Task: estimate the HSE06+D3 result for HgLiRbTe2 in Pnma.
Answer: volume per atom 29.7 Å3/atom

Q: What does r2SCAN give for KMg2Se4Y in P-3m1?
A: The volume per atom is 27.8 Å3/atom.

Task: estimate the r2SCAN result for MgSn(PO4)2 in C2/m.
Answer: volume per atom 11.4 Å3/atom

Task: estimate the r2SCANh result for CrNbO6Ti in P312.
Answer: volume per atom 10.3 Å3/atom

Q: What does r2SCAN+rVV10 give for InRu2V in Fm-3m?
A: The volume per atom is 14.7 Å3/atom.

Q: What does r2SCAN give for C9MoNb8 in P-31m?
A: The volume per atom is 11.2 Å3/atom.

As measured, NTi2 (I41/amd) has a volume of 12.58 Å³/atom (diffraction).
Q: What does r2SCAN give for NTi2 in Fd-3m?
A: The volume per atom is 12.3 Å3/atom.

Q: What does r2SCAN+U give for FeMn2O3 in Cmcm?
A: The volume per atom is 12.4 Å3/atom.

Q: What does HSE06+D3 give for B4H7N3O5 in P21?
A: The volume per atom is 8.6 Å3/atom.

Q: What does r2SCAN give for AsNaSi3 in R3m?
A: The volume per atom is 21.7 Å3/atom.

Task: estimate the r2SCAN result for C16F3Li5 in P321.
Answer: volume per atom 8.9 Å3/atom

Task: estimate the r2SCAN result for Ge4TeO11 in P-1.
Answer: volume per atom 9.7 Å3/atom